Simulation summary

## hexagonal InSb (indium monoantimonide) in P6̄m2
TPSS results
electronic DOS in a window of about ±0.2 eV centered on the Fermi energy: 0.519 states/eV per atom
average electron speed at the Fermi level: 11.02 10⁵ m/s

## trigonal ZrNbC₂ (zirconium niobium carbide) in P3̄m1
r²SCAN results
ρ_calc: 7.135 g/cm^3
mean distance to the closest neighbouring atom: 2.285 Å
lattice parameter a: 3.248 Å
lattice parameter c: 15.90 Å
mean distance between the niobium site and the 6 closest atoms: 2.264 Å

## RhAgP2O8 in C2/m, +3% biaxial strain in the (001) plane, other dimensions held
MS-PBEl results
net spin moment: 0.08 Bohr magnetons per atom

## A15 Cr₃Rh in Pm3̄n, +4.5% [110]/[001] shear strain
r²SCAN results
mean distance to the closest neighbouring atom: 2.358 Å
minimum distance from Rh to its nearest neighbors: 2.550 Å
d_max from Rh to its first coordination shell: 2.586 Å

## monoclinic CdClS₂Sb in C2/m
GGA-PBEsol results
conduction-band effective mass: 0.36 m0

## cubic intermetallic TiTaFeCo in F4̄3m, under biaxial strain of -1% in the (001) plane
GGA-PBEsol results
average volume per atom: 13.1 A^3/atom

## orthorhombic intermetallic ScTaPd₆ in Cmmm
GGA-PBEsol results
formation energy: -0.71 eV per atom

## rock-salt lutetium monobismuthide, -0.5% [001] uniaxial strain
GGA-PBEsol results
lowest optical-branch frequency at the BZ center (negative for an imaginary mode): 119.9 cm^-1

## monoclinic Al₂AsBa₄Ge₂P in Pm
MACE-MPA-0 (machine-learned potential) results
remark: doubtful: it relaxed to a cell whose proportions differ from the given one's by over 8%
Hill shear modulus: 14.43 GPa
Young's modulus (Voigt–Reuss–Hill average): 38.02 GPa
VRH Poisson's ratio: 0.318
polycrystalline P-wave velocity: 3.568 km/s
shear sound speed (polycrystalline): 1.845 km/s
Debye temperature from elastic constants: 190.8 K

## monoclinic RhMnNi₂Se₈ (rhodium manganese nickel selenide) in C2/m, at 4 gigapascals
r2SCAN+rVV10 results
remark: not the ground state
lattice parameter a: 12.35 Å
unit cell dimension b: 7.092 Å
lattice parameter c: 4.912 Å
ρ_calc: 7.000 g/cm^3
mean distance to the closest neighbouring atom: 2.391 Å
minimum distance from Rh to its nearest neighbors: 2.438 Å

## TlCuGa2Te4 in I-42m
HSE06 results
calculated bandgap energy: 0.00 eV

## orthorhombic intermetallic MoCo₅Pt₆ in Immm, at 2 gigapascals
PBEsol+DMFT results
maximum PM-phase persistent d-shell moment: 1.476 Bohr magnetons
largest instantaneous d-electron local moment: 1.839 Bohr magnetons
quasiparticle mass enhancement factor m*/m_b: 2.664

## zinc-blende beryllium selenide in F4̄3m
TASK results
m_h* (harmonic average over directions): 0.380 m0

## tetragonal intermetallic NbRh₂Zn in I4/mmm
LDA results
remark: doubtful: it includes the strain energy of another functional's geometry
formation energy: -0.53 eV per atom

## orthorhombic PbTi₂SnO₆ (lead titanium tin oxide) in Amm2, -0.5% [100] uniaxial strain
HSE06 results
remark: doubtful
conduction-band effective mass: 1.27 m0

## orthorhombic intermetallic VRhCoNi in Pmmm, lattice fixed to that of VRhCoPt
PBEsol+SOC results
remark: doubtful
net spin moment: 0.20 Bohr magnetons per atom

## NiCo2Al3 in I4/mmm
PET-OMat-S (machine-learned potential) results
Hill shear modulus: 76.26 GPa
Young's modulus (Voigt–Reuss–Hill average): 198.5 GPa
elastic stiffness constant C11: 303.2 GPa
elastic stiffness constant C12: 51.19 GPa
elastic stiffness constant C13: 148.6 GPa
elastic stiffness constant C33: 197.7 GPa

## orthorhombic intermetallic AuSnBi in Fddd
GGA-PBEsol results
average volume per atom: 24.5 A^3/atom

## orthorhombic BaSrHfS₄ (barium strontium hafnium sulfide) in Cmmm, under biaxial strain of +0.5% in the (001) plane
GGA-PBEsol results
remark: doubtful
m_h* (harmonic average over directions): 0.830 m0

## InBi in P-6m2, +2% uniaxial strain along [0001]
HSE06 results
remark: doubtful: it relaxed to a cell whose proportions differ from the given one's by over 8%
electronic DOS in a window of about ±0.2 eV centered on the Fermi energy: 0.447 states/eV per atom
average electron speed at the Fermi level: 12.01 10⁵ m/s
strain energy: 3.508 meV atom⁻¹
uniaxial stress (+ tensile, − compressive): 1.516 GPa

## monoclinic intermetallic Sc₂Zr₃Co₂ in C2/m, at 1.5 gigapascals
N12 results
electronic DOS in a window of about ±0.2 eV centered on the Fermi energy: 1.213 states/eV per atom

## hexagonal gadolinium sesquioxide in P3̄m1, under biaxial strain of +1.6% in the (112̄0) plane
HSE06+BSE results
remark: doubtful: the k-points may have missed a band edge, or a crossing of bands
first bright exciton energy E_X: 5.300 eV

## tetragonal CFN in I4mm
rVV10 results
remark: without LO-TO splitting
highest phonon wavenumber at q = 0 (without LO–TO splitting): 2271 cm^-1

## trigonal Bi₂S₃ (bismuth sulphide) in P31c, under biaxial strain of -0.8% in the (0001) plane
r²SCAN results
calculated bandgap energy: 1.24 eV
experiment: unstrained Bi2S3 (orthorhombic, Pnma): band gap 1.3 eV